Relaxed structures from a DFT study of interstitial Ta in Si2CN4 (Aea2)

They can include metastable forms and reference structures, such as a clean host or a free molecule. Learned potentials proposed many of the starting structures, and made any amorphous part.

A periodic cell (C12N48Si24Ta, charge -3), relaxed in DD-RSH-CAM with forces of up to 0.16 eV/Å left:
85
Lattice="10.9346 0 0 5.4673 -6.963 -7.2743 5.4673 6.963 -7.2743" pbc="T T T"
C 10.938 -0.034 -14.297
N 18.995 -1.168 -12.606
C 18.735 0.154 -12.555
N 13.885 -1.122 -11.924
C 13.707 0.06 -11.935
N 13.524 1.242 -11.895
N 19.003 1.101 -11.72
Si 13.129 -4.275 -9.735
Si 10.396 -2.822 -9.693
Si 11.447 2.784 -9.713
Si 16.903 2.819 -9.678
Si 7.815 -4.309 -9.611
Si 15.887 -2.887 -9.649
N 11.219 1.123 -9.607
Si 8.729 4.272 -9.642
Si 14.122 4.252 -9.603
C 11.003 -0.04 -9.548
N 10.825 -1.21 -9.441
N 16.215 -1.215 -9.417
C 16.389 -0.029 -9.442
N 16.545 1.157 -9.413
N 11.613 -3.809 -8.97
N 17.134 -3.854 -8.925
N 14.362 -3.298 -8.931
N 8.877 -3.066 -8.938
N 12.953 3.132 -8.945
N 7.455 3.257 -8.926
N 10.187 3.587 -8.927
N 15.664 3.777 -8.938
Si 11.374 -4.311 -7.314
Si 6.001 -4.179 -7.253
Si 14.12 -2.943 -7.267
Si 8.736 -2.794 -7.262
Si 13.089 2.749 -7.275
Si 7.642 2.841 -7.276
Si 10.351 4.136 -7.312
Si 15.833 4.113 -7.271
N 10.964 -5.944 -7.246
N 10.599 5.796 -7.242
N 13.769 -1.278 -7.065
C 13.55 -0.105 -7.09
C 8.199 0.018 -7.051
N 13.322 1.068 -7.085
N 7.948 1.181 -7.096
Ta 12.495 6.471 -7.149
N 5.716 -5.831 -6.974
N 8.448 -1.144 -6.965
N 16.155 5.762 -7.012
N 12.896 -3.894 -6.51
N 7.476 -3.701 -6.487
N 10.209 -3.252 -6.493
N 15.653 -3.261 -6.508
N 6.144 3.211 -6.512
N 11.614 3.221 -6.486
N 14.377 3.595 -6.519
N 8.878 3.723 -6.484
Si 14.103 4.202 -4.909
Si 13.122 -4.251 -4.801
Si 7.663 -4.069 -4.819
Si 4.868 -2.806 -4.846
Si 10.391 -2.827 -4.831
Si 11.474 2.825 -4.805
Si 5.945 2.869 -4.841
Si 8.717 4.162 -4.834
N 5.252 -1.147 -4.718
C 5.412 0.037 -4.681
N 10.791 -1.187 -4.646
C 10.955 -0.005 -4.641
N 5.575 1.219 -4.642
N 11.128 1.173 -4.625
N 11.585 -3.801 -4.07
N 6.137 -3.722 -4.089
N 3.371 -3.152 -4.074
N 7.45 3.266 -4.091
N 10.22 3.759 -4.059
N 4.715 3.858 -4.114
N 8.854 -3.079 -4.039
N 12.979 3.181 -4.035
N 8.095 1.056 -2.565
N 3.139 -1.108 -1.984
N 2.998 1.23 -1.895
N 8.157 -1.191 -1.662
C 7.901 0.133 -1.693
C 3.564 0.069 -1.542
C 4.665 0.038 -0.515

A periodic cell (C12N48Si24Ta, charge +3), relaxed in HSE06:
85
Lattice="10.9346 0 0 5.4673 -6.963 -7.2743 5.4673 6.963 -7.2743" pbc="T T T"
C 10.979 -0.006 -14.284
C 16.3 -0.015 -14.272
N 13.835 -1.055 -11.861
C 19.138 0.013 -11.856
C 13.693 0.147 -11.872
N 19.36 -1.168 -11.815
N 18.912 1.186 -11.842
N 13.552 1.319 -11.831
Si 7.667 -4.203 -9.693
Si 13.131 -4.092 -9.676
Si 15.868 -2.876 -9.674
Si 10.409 -2.845 -9.685
N 16.24 -1.244 -9.684
Si 11.458 2.802 -9.686
Si 16.906 2.767 -9.707
Si 8.706 4.109 -9.681
Si 14.222 4.133 -9.682
C 16.387 -0.054 -9.578
C 10.973 -0.036 -9.465
N 11.142 1.153 -9.456
N 10.806 -1.228 -9.422
N 16.539 1.128 -9.443
N 11.626 -3.865 -8.946
N 17.084 -3.826 -8.936
N 8.9 -3.249 -8.949
N 14.353 -3.203 -8.913
N 7.515 3.067 -8.934
N 12.974 3.228 -8.945
N 10.218 3.743 -8.915
N 15.722 3.772 -8.938
Si 8.743 -2.902 -7.295
Si 7.631 2.772 -7.278
Si 13.182 2.841 -7.278
Si 10.41 4.146 -7.271
Si 15.89 4.163 -7.27
Si 11.457 -4.172 -7.242
Si 5.97 -4.149 -7.243
Si 14.174 -2.791 -7.235
N 8.358 -1.183 -7.17
N 13.826 -1.158 -7.057
N 5.629 -5.777 -6.968
N 11.111 -5.816 -7.027
C 8.247 -0.043 -6.964
C 13.651 0.026 -7.038
N 13.483 1.215 -6.98
N 5.4 5.761 -7.006
N 10.539 5.781 -6.918
N 8.191 1.182 -6.653
N 12.964 -3.785 -6.511
N 7.482 -3.728 -6.505
N 10.233 -3.192 -6.517
N 15.695 -3.161 -6.508
N 6.144 3.129 -6.528
N 11.679 3.273 -6.528
N 14.384 3.815 -6.515
N 8.923 3.598 -6.407
Si 5.963 2.796 -4.855
Si 11.571 2.854 -4.894
Si 8.702 4.349 -4.856
Si 13.108 -4.146 -4.83
Si 7.655 -4.022 -4.823
Si 4.895 -2.813 -4.83
Si 10.424 -2.734 -4.846
N 10.923 1.263 -4.771
Ta 9.006 1.676 -4.76
Si 14.223 4.185 -4.842
N 10.906 -1.116 -4.747
C 10.392 0.021 -4.75
N 5.219 -1.149 -4.584
C 5.551 -0.009 -4.595
N 5.966 1.135 -4.559
N 11.593 -3.767 -4.083
N 6.143 -3.727 -4.071
N 3.4 -3.191 -4.078
N 8.873 -3.045 -4.094
N 7.538 3.237 -4.125
N 12.996 3.208 -4.081
N 10.125 3.578 -4.101
N 4.785 3.739 -4.086
N 8.336 1.24 -2.786
C 8.397 0.038 -2.4
C 2.672 -0.069 -2.185
N 2.521 1.12 -2.241
N 2.822 -1.255 -2.073
N 8.462 -1.097 -2.126

A periodic cell (C12N48Si24Ta, charge -2, net moment 1 μB), relaxed in HSE06 with forces of up to 0.17 eV/Å left:
85
Lattice="10.9346 0 0 5.4673 -6.963 -7.2743 5.4673 6.963 -7.2743" pbc="T T T"
C 10.935 0.019 -14.287
C 16.389 0.028 -14.341
N 13.745 -1.096 -11.864
C 19.089 -0.057 -11.889
C 13.633 0.104 -11.901
N 18.897 1.128 -11.896
N 13.507 1.292 -11.888
N 19.276 -1.246 -11.838
N 15.726 -3.027 -11.382
Si 7.656 -4.182 -9.69
Si 13.159 -4.199 -9.691
Si 10.397 -2.862 -9.72
Si 15.863 -2.786 -9.68
Si 11.47 2.825 -9.722
Si 16.911 2.842 -9.691
Si 8.715 4.103 -9.691
Si 14.173 4.232 -9.679
N 10.795 -1.215 -9.572
C 10.93 -0.022 -9.571
N 11.084 1.171 -9.556
N 16.176 -1.16 -9.351
C 16.358 0.023 -9.418
N 16.514 1.21 -9.443
N 11.641 -3.794 -8.954
N 8.897 -3.226 -8.96
N 12.984 3.146 -8.956
N 17.081 -3.773 -8.946
N 14.359 -3.21 -8.94
N 7.514 3.113 -8.931
N 10.238 3.762 -8.943
N 15.708 3.817 -8.935
Si 5.997 -4.104 -7.252
Si 11.435 -4.106 -7.263
Si 14.183 -2.825 -7.27
Si 8.721 -2.674 -7.299
N 8.35 -1.049 -7.324
Si 13.109 2.81 -7.275
Si 10.396 4.168 -7.281
Si 15.861 4.16 -7.261
Si 7.681 2.764 -7.238
N 13.759 -1.199 -7.098
N 5.651 -5.756 -7.005
N 11.055 -5.744 -7.029
C 13.596 -0.015 -7.044
N 13.427 1.172 -6.972
N 5.303 5.793 -6.955
N 10.772 5.801 -7.042
N 8.125 1.23 -6.675
N 12.971 -3.8 -6.518
N 7.51 -3.696 -6.534
N 15.693 -3.156 -6.513
N 10.245 -3.109 -6.533
C 8.278 -0.09 -6.477
N 6.142 3.172 -6.529
N 11.6 3.195 -6.515
N 14.346 3.752 -6.516
N 8.867 3.863 -6.536
Si 7.694 -4.008 -4.856
Si 6.002 2.723 -4.868
Si 8.733 4.265 -4.864
Si 13.119 -4.166 -4.837
Si 4.911 -2.71 -4.834
Si 10.453 -2.661 -4.848
C 5.926 -0.202 -4.752
Si 11.368 2.797 -4.841
Si 14.167 4.075 -4.84
N 11.031 -1.077 -4.661
N 4.991 -1.042 -4.581
C 10.322 -0.006 -4.636
Ta 8.443 0.958 -4.596
N 6.109 1.075 -4.598
N 10.553 1.307 -4.606
N 11.617 -3.758 -4.091
N 6.173 -3.68 -4.098
N 3.427 -3.244 -4.081
N 8.916 -3.075 -4.097
N 12.931 3.095 -4.108
N 7.573 3.184 -4.138
N 4.757 3.675 -4.108
C 8.239 -0.159 -2.768
N 8.121 1.149 -2.487
C 2.679 -0.054 -2.184
N 2.505 1.135 -2.167
N 2.843 -1.24 -2.119
N 8.309 -1.157 -1.97

A periodic cell (C12N48Si24Ta, charge -3), relaxed in HSE06 with forces of up to 0.20 eV/Å left:
85
Lattice="10.9346 0 0 5.4673 -6.963 -7.2743 5.4673 6.963 -7.2743" pbc="T T T"
C 10.939 -0.039 -14.271
N 18.959 -1.174 -12.651
C 18.72 0.157 -12.59
N 13.874 -1.122 -11.908
C 13.72 0.071 -11.918
N 13.561 1.264 -11.87
N 19.018 1.081 -11.727
Si 13.126 -4.288 -9.752
Si 15.891 -2.9 -9.653
Si 10.4 -2.827 -9.695
Si 11.447 2.785 -9.722
Si 16.898 2.815 -9.686
Si 8.722 4.289 -9.655
Si 7.824 -4.306 -9.623
N 11.208 1.125 -9.585
Si 14.119 4.272 -9.609
C 11.023 -0.051 -9.521
N 10.881 -1.232 -9.402
N 16.23 -1.232 -9.387
C 16.385 -0.036 -9.415
N 16.522 1.161 -9.382
N 11.604 -3.847 -8.98
N 8.861 -3.028 -8.958
N 12.964 3.124 -8.964
N 15.67 3.803 -8.958
N 17.133 -3.882 -8.939
N 14.357 -3.307 -8.944
N 7.458 3.255 -8.946
N 10.189 3.603 -8.94
Si 11.385 -4.314 -7.306
Si 6.006 -4.183 -7.258
Si 14.122 -2.954 -7.276
Si 8.742 -2.794 -7.27
Si 13.088 2.744 -7.287
Si 7.637 2.838 -7.291
Si 10.343 4.124 -7.311
Si 15.83 4.11 -7.282
N 10.955 -5.937 -7.177
N 10.552 5.788 -7.169
Ta 12.424 6.477 -7.166
N 13.751 -1.296 -7.061
C 13.543 -0.114 -7.086
N 13.324 1.068 -7.075
N 7.963 1.185 -7.098
C 8.2 0.014 -7.036
N 16.169 5.748 -6.985
N 5.705 -5.826 -6.942
N 8.436 -1.157 -6.925
N 12.909 -3.909 -6.511
N 7.488 -3.716 -6.5
N 15.662 -3.25 -6.522
N 10.222 -3.236 -6.505
N 6.134 3.191 -6.53
N 11.61 3.211 -6.496
N 14.375 3.59 -6.529
N 8.867 3.719 -6.489
Si 4.866 -2.804 -4.853
Si 5.936 2.882 -4.85
Si 14.101 4.212 -4.92
Si 13.127 -4.264 -4.802
Si 7.668 -4.058 -4.823
Si 10.396 -2.824 -4.837
Si 11.479 2.832 -4.808
Si 8.715 4.166 -4.84
N 5.263 -1.148 -4.705
C 5.4 0.047 -4.665
N 10.839 -1.197 -4.627
C 10.977 -0.005 -4.622
N 5.539 1.24 -4.619
N 11.129 1.184 -4.602
N 11.575 -3.833 -4.085
N 6.132 -3.73 -4.102
N 3.361 -3.142 -4.089
N 8.843 -3.039 -4.051
N 7.445 3.266 -4.104
N 10.225 3.775 -4.07
N 4.718 3.894 -4.127
N 12.99 3.182 -4.045
N 8.105 1.04 -2.599
N 3.124 -1.089 -1.993
N 3.056 1.254 -1.904
C 7.852 0.144 -1.705
N 8.122 -1.188 -1.639
C 3.604 0.078 -1.552
C 4.704 0.032 -0.529

A periodic cell (C12N48Si24Ta, charge +3), relaxed in DD-RSH-CAM with forces of up to 0.19 eV/Å left:
85
Lattice="10.9346 0 0 5.4673 -6.963 -7.2743 5.4673 6.963 -7.2743" pbc="T T T"
C 10.967 -0.004 -14.313
C 16.326 -0.016 -14.303
N 13.836 -1.058 -11.89
C 19.141 0.011 -11.883
C 13.668 0.134 -11.897
N 18.886 1.172 -11.875
N 13.501 1.293 -11.861
N 19.393 -1.157 -11.846
Si 7.667 -4.196 -9.683
Si 13.135 -4.093 -9.664
Si 15.87 -2.864 -9.661
Si 10.407 -2.84 -9.676
N 16.219 -1.23 -9.677
Si 11.456 2.803 -9.675
Si 16.91 2.772 -9.693
Si 8.712 4.115 -9.671
Si 14.22 4.116 -9.676
C 16.391 -0.048 -9.581
N 10.772 -1.212 -9.452
C 10.965 -0.031 -9.487
N 11.158 1.147 -9.477
N 16.567 1.124 -9.458
N 11.637 -3.835 -8.931
N 17.092 -3.801 -8.922
N 8.906 -3.257 -8.928
N 14.362 -3.215 -8.9
N 7.507 3.101 -8.911
N 12.964 3.239 -8.925
N 10.211 3.726 -8.895
N 15.709 3.75 -8.919
Si 8.746 -2.902 -7.278
Si 7.636 2.786 -7.262
Si 13.177 2.835 -7.264
Si 10.417 4.149 -7.26
Si 15.886 4.16 -7.259
Si 11.464 -4.173 -7.234
Si 5.969 -4.148 -7.237
Si 14.178 -2.789 -7.227
N 11.158 -5.83 -7.06
N 8.39 -1.171 -7.144
N 13.853 -1.15 -7.071
C 13.65 0.023 -7.052
N 5.642 -5.784 -7.004
C 8.264 -0.039 -6.954
N 13.453 1.201 -7
N 5.36 5.773 -7.037
N 10.549 5.79 -6.958
N 8.195 1.185 -6.652
N 12.959 -3.763 -6.495
N 7.474 -3.714 -6.493
N 10.227 -3.22 -6.499
N 15.687 -3.179 -6.491
N 6.158 3.158 -6.505
N 11.682 3.28 -6.507
N 14.391 3.787 -6.496
N 8.932 3.599 -6.389
Si 11.564 2.858 -4.877
Si 13.112 -4.147 -4.821
Si 7.65 -4.033 -4.818
Si 4.898 -2.814 -4.82
Si 10.421 -2.747 -4.836
N 10.91 1.264 -4.764
Ta 9.005 1.673 -4.756
Si 5.964 2.791 -4.844
Si 14.225 4.184 -4.832
Si 8.701 4.346 -4.844
N 10.855 -1.118 -4.748
C 10.383 0.028 -4.748
N 5.198 -1.138 -4.604
C 5.548 -0.012 -4.617
N 5.979 1.123 -4.59
N 6.153 -3.707 -4.053
N 11.609 -3.749 -4.063
N 3.413 -3.213 -4.06
N 8.886 -3.099 -4.077
N 7.541 3.232 -4.111
N 12.983 3.229 -4.066
N 10.119 3.577 -4.084
N 4.777 3.717 -4.068
N 8.325 1.235 -2.784
C 8.393 0.029 -2.423
N 2.498 1.121 -2.263
N 8.471 -1.102 -2.178
C 2.68 -0.058 -2.21
N 2.862 -1.233 -2.111

A periodic cell (C12N48Si24Ta, charge -2, net moment 1 μB), relaxed in DD-RSH-CAM with forces of up to 0.18 eV/Å left:
85
Lattice="10.9346 0 0 5.4673 -6.963 -7.2743 5.4673 6.963 -7.2743" pbc="T T T"
C 16.4 0.025 -14.363
C 10.928 0.015 -14.313
N 19.304 -1.226 -11.866
N 13.77 -1.098 -11.882
C 19.1 -0.047 -11.909
C 13.628 0.091 -11.914
N 18.891 1.128 -11.916
N 13.475 1.268 -11.903
Si 7.654 -4.173 -9.678
Si 13.164 -4.198 -9.684
Si 10.395 -2.858 -9.703
Si 15.86 -2.784 -9.671
Si 11.467 2.823 -9.71
Si 16.914 2.842 -9.681
Si 8.712 4.111 -9.678
Si 14.173 4.226 -9.68
N 10.768 -1.203 -9.577
C 10.929 -0.02 -9.575
N 11.109 1.161 -9.562
N 16.557 1.198 -9.46
N 16.157 -1.149 -9.382
C 16.369 0.023 -9.437
N 11.651 -3.777 -8.943
N 17.085 -3.752 -8.93
N 8.9 -3.232 -8.938
N 14.365 -3.219 -8.924
N 7.502 3.146 -8.908
N 12.97 3.169 -8.94
N 10.227 3.742 -8.929
N 15.693 3.787 -8.92
Si 11.44 -4.11 -7.257
Si 14.181 -2.821 -7.261
Si 8.717 -2.689 -7.275
N 8.367 -1.065 -7.279
Si 13.108 2.811 -7.268
Si 10.397 4.169 -7.275
Si 15.856 4.154 -7.254
Si 5.992 -4.111 -7.246
Si 7.683 2.768 -7.223
N 11.099 -5.76 -7.059
N 13.79 -1.184 -7.114
C 13.601 -0.012 -7.06
N 10.751 5.81 -7.065
N 5.664 -5.771 -7.032
N 13.406 1.165 -6.997
N 5.273 5.799 -6.989
N 8.122 1.227 -6.683
N 12.96 -3.772 -6.497
N 7.495 -3.699 -6.515
N 15.683 -3.178 -6.5
N 10.234 -3.147 -6.514
C 8.283 -0.084 -6.471
N 6.149 3.191 -6.509
N 11.607 3.213 -6.502
N 14.351 3.734 -6.5
N 8.881 3.847 -6.517
Si 6 2.725 -4.856
Si 8.735 4.258 -4.854
Si 13.117 -4.16 -4.824
Si 7.682 -4.027 -4.844
Si 4.91 -2.715 -4.828
Si 10.437 -2.674 -4.84
Si 11.369 2.805 -4.833
Si 14.17 4.085 -4.831
N 10.983 -1.083 -4.676
C 5.923 -0.204 -4.737
C 10.315 0.003 -4.66
N 4.989 -1.045 -4.614
Ta 8.448 0.979 -4.602
N 6.113 1.071 -4.617
N 10.564 1.306 -4.63
N 6.17 -3.678 -4.083
N 11.622 -3.742 -4.075
N 3.428 -3.246 -4.064
N 8.917 -3.12 -4.085
N 12.925 3.125 -4.089
N 7.565 3.195 -4.124
N 4.75 3.668 -4.088
N 10.245 3.914 -4.088
C 8.257 -0.147 -2.788
N 8.12 1.153 -2.513
C 2.687 -0.042 -2.206
N 2.49 1.136 -2.193
N 2.875 -1.217 -2.146
N 8.329 -1.154 -2.016

A periodic cell (C12N48Si24Ta, charge +2, atomic moments summing to 0.7 μB), relaxed in r2SCAN:
85
Lattice="10.9346 0 0 5.4673 -6.963 -7.2743 5.4673 6.963 -7.2743" pbc="T T T"
C 16.367 0.022 -14.329
C 10.968 -0.013 -14.233
C 19.099 -0.091 -11.861
C 13.64 0.07 -11.859
N 18.899 1.098 -11.872
N 13.584 1.27 -11.855
N 19.292 -1.282 -11.779
N 13.686 -1.142 -11.798
Si 7.644 -4.226 -9.7
Si 10.391 -2.85 -9.718
Si 15.898 -2.778 -9.669
Si 11.49 2.811 -9.701
Si 16.907 2.814 -9.679
Si 8.725 4.076 -9.703
Si 14.203 4.24 -9.667
Si 13.167 -4.085 -9.643
N 10.733 -1.214 -9.533
C 10.934 -0.022 -9.541
N 11.126 1.169 -9.496
N 16.345 -1.191 -9.353
C 16.394 0.013 -9.417
N 16.45 1.216 -9.401
N 11.636 -3.778 -8.955
N 17.071 -3.83 -8.955
N 8.882 -3.244 -8.975
N 13 3.191 -8.959
N 10.248 3.764 -8.957
N 14.363 -3.108 -8.93
N 7.531 3.072 -8.944
N 15.739 3.847 -8.947
Si 5.995 -4.16 -7.266
Si 11.467 -4.146 -7.278
Si 8.743 -2.857 -7.319
Si 7.681 2.843 -7.264
Si 13.132 2.818 -7.287
Si 10.408 4.176 -7.299
Si 15.866 4.169 -7.265
Si 14.19 -2.802 -7.24
N 8.396 -1.152 -7.2
N 5.665 -5.781 -6.959
N 11.019 -5.742 -7.039
C 8.259 0.018 -7.043
C 13.614 -0.009 -6.993
N 13.427 1.181 -6.979
N 10.756 5.791 -7.006
N 13.783 -1.202 -6.92
N 5.358 5.754 -6.881
N 8.17 1.222 -6.717
N 12.986 -3.827 -6.528
N 7.509 -3.728 -6.522
N 15.717 -3.174 -6.522
N 10.255 -3.139 -6.539
N 6.147 3.135 -6.538
N 11.609 3.196 -6.534
N 8.883 3.837 -6.523
N 14.361 3.753 -6.522
Si 13.128 -4.225 -4.855
Si 10.424 -2.848 -4.854
Si 6.006 2.792 -4.876
Si 11.42 2.881 -4.869
Si 14.177 4.07 -4.852
Si 8.749 4.276 -4.863
Si 7.696 -4.073 -4.842
Si 4.906 -2.868 -4.847
N 10.866 -1.155 -4.669
C 10.85 0.034 -4.682
N 10.632 1.274 -4.653
N 5.182 -1.162 -4.587
C 5.628 -0.064 -4.628
N 6.171 1.062 -4.623
Ta 8.432 1.061 -4.457
N 11.626 -3.793 -4.09
N 6.179 -3.734 -4.096
N 3.418 -3.263 -4.1
N 8.897 -3.063 -4.105
N 7.587 3.135 -4.133
N 12.953 3.06 -4.118
N 4.761 3.642 -4.099
N 10.252 3.888 -4.096
C 8.351 -0.06 -2.682
N 8.18 1.249 -2.435
N 2.809 -1.28 -2.185
C 2.678 -0.082 -2.189
N 2.535 1.116 -2.148
N 8.395 -1.114 -1.978

A periodic cell (C12N48Si24Ta, charge -2, atomic moments summing to 0.6 μB), relaxed in r2SCAN with forces of up to 0.15 eV/Å left:
85
Lattice="10.9346 0 0 5.4673 -6.963 -7.2743 5.4673 6.963 -7.2743" pbc="T T T"
C 11.661 0.017 -14.273
C 13.727 0.139 -12.378
N 13.711 -1.162 -12.073
C 19.169 0.039 -11.88
N 19.396 -1.145 -11.836
N 18.946 1.222 -11.835
N 13.6 1.177 -11.634
Si 7.66 -4.286 -9.735
Si 13.146 -4.133 -9.7
Si 10.387 -2.87 -9.698
Si 15.893 -2.845 -9.687
Si 11.504 2.777 -9.687
Si 16.939 2.813 -9.717
Si 8.747 4.17 -9.678
Si 14.232 4.165 -9.694
C 16.407 -0.013 -9.485
N 16.547 1.185 -9.467
N 10.677 -1.215 -9.437
N 16.283 -1.212 -9.432
C 10.923 -0.034 -9.434
N 11.147 1.151 -9.354
N 17.078 -3.854 -8.957
N 11.637 -3.784 -8.956
N 8.887 -3.298 -8.961
N 14.354 -3.152 -8.953
N 7.54 3.102 -8.974
N 10.278 3.756 -8.954
N 15.753 3.804 -8.953
N 13.016 3.192 -8.945
Si 5.957 -4.3 -7.269
Si 11.416 -4.226 -7.286
Si 8.689 -2.93 -7.293
Si 14.194 -2.818 -7.269
Si 7.672 2.712 -7.299
Si 13.205 2.884 -7.267
Si 10.42 4.193 -7.292
Si 16.015 4.215 -7.278
C 10.245 -6.806 -7.142
N 5.442 -5.897 -7.053
N 11.085 -5.844 -7.121
N 8.263 -1.283 -7.098
C 8.214 -0.082 -7.079
N 5.981 5.663 -7.052
N 13.878 -1.153 -7.017
C 13.722 0.046 -7.017
N 8.176 1.128 -7.003
N 13.572 1.248 -6.961
Ta 8.196 6.084 -7.011
N 10.422 5.823 -6.92
N 8.832 3.797 -6.567
N 7.493 -3.885 -6.519
N 12.945 -3.769 -6.533
N 10.225 -3.176 -6.537
N 15.702 -3.228 -6.526
N 6.145 3.019 -6.549
N 11.668 3.261 -6.538
N 14.427 3.902 -6.548
Si 13.127 -4.113 -4.859
Si 4.959 -2.872 -4.853
Si 10.389 -2.788 -4.872
Si 6.01 2.765 -4.851
Si 11.474 2.878 -4.87
Si 14.23 4.179 -4.852
Si 7.71 -4.228 -4.826
Si 8.703 4.196 -4.834
C 10.923 0.048 -4.682
N 11.043 1.247 -4.705
N 5.375 -1.246 -4.61
N 10.78 -1.151 -4.63
C 5.518 -0.05 -4.583
N 5.69 1.142 -4.505
N 6.164 -3.845 -4.091
N 11.613 -3.751 -4.109
N 3.418 -3.146 -4.098
N 8.877 -3.119 -4.106
N 7.519 3.17 -4.108
N 12.977 3.233 -4.12
N 4.797 3.753 -4.112
N 10.234 3.818 -4.109
N 2.514 1.038 -2.529
C 8.254 0.02 -2.166
N 8.1 1.212 -2.208
N 8.412 -1.175 -2.087
N 2.926 -1.231 -1.886
C 2.613 0.05 -1.717

A periodic cell (C12N48Si24Ta, charge -2, atomic moments summing to 0.6 μB), relaxed in r2SCAN with forces of up to 0.15 eV/Å left:
85
Lattice="10.9346 0 0 5.4673 -6.963 -7.2743 5.4673 6.963 -7.2743" pbc="T T T"
C 17.128 0.017 -14.273
C 19.194 0.139 -12.378
N 19.178 -1.162 -12.073
C 13.701 0.039 -11.88
N 13.928 -1.145 -11.836
N 13.478 1.222 -11.835
N 19.068 1.177 -11.634
Si 13.127 -4.286 -9.735
Si 7.678 -4.133 -9.7
Si 15.855 -2.87 -9.698
Si 10.426 -2.845 -9.687
Si 11.471 2.813 -9.717
Si 16.971 2.777 -9.687
Si 8.765 4.165 -9.694
Si 14.214 4.17 -9.678
C 10.94 -0.013 -9.485
N 11.08 1.185 -9.467
N 10.815 -1.212 -9.432
N 16.145 -1.215 -9.437
C 16.391 -0.034 -9.434
N 16.614 1.151 -9.354
N 11.611 -3.854 -8.957
N 17.105 -3.784 -8.956
N 14.354 -3.298 -8.961
N 8.887 -3.152 -8.953
N 13.007 3.102 -8.974
N 10.286 3.804 -8.953
N 15.745 3.756 -8.954
N 7.549 3.192 -8.945
Si 11.424 -4.3 -7.269
Si 5.949 -4.226 -7.286
Si 14.156 -2.93 -7.293
Si 8.726 -2.818 -7.269
Si 13.139 2.712 -7.299
Si 7.737 2.884 -7.267
Si 10.547 4.215 -7.278
Si 15.888 4.193 -7.292
C 15.712 -6.806 -7.142
N 10.909 -5.897 -7.053
N 5.618 -5.844 -7.121
N 13.73 -1.283 -7.098
C 13.681 -0.082 -7.079
N 11.448 5.663 -7.052
N 8.411 -1.153 -7.017
C 8.255 0.046 -7.017
N 13.643 1.128 -7.003
N 8.105 1.248 -6.961
Ta 13.664 6.084 -7.011
N 15.889 5.823 -6.92
N 14.299 3.797 -6.567
N 12.961 -3.885 -6.519
N 7.478 -3.769 -6.533
N 10.235 -3.228 -6.526
N 15.692 -3.176 -6.537
N 11.612 3.019 -6.549
N 6.2 3.261 -6.538
N 8.96 3.902 -6.548
Si 7.659 -4.113 -4.859
Si 10.426 -2.872 -4.853
Si 4.921 -2.788 -4.872
Si 11.477 2.765 -4.851
Si 6.007 2.878 -4.87
Si 8.762 4.179 -4.852
Si 13.177 -4.228 -4.826
Si 14.17 4.196 -4.834
C 5.456 0.048 -4.682
N 5.576 1.247 -4.705
N 5.313 -1.151 -4.63
N 10.842 -1.246 -4.61
C 10.985 -0.05 -4.583
N 11.157 1.142 -4.505
N 6.145 -3.751 -4.109
N 11.631 -3.845 -4.091
N 3.41 -3.119 -4.106
N 8.885 -3.146 -4.098
N 7.51 3.233 -4.12
N 12.987 3.17 -4.108
N 4.767 3.818 -4.109
N 10.264 3.753 -4.112
N 7.981 1.038 -2.529
C 2.787 0.02 -2.166
N 2.632 1.212 -2.208
N 2.944 -1.175 -2.088
N 8.394 -1.231 -1.886
C 8.08 0.05 -1.717
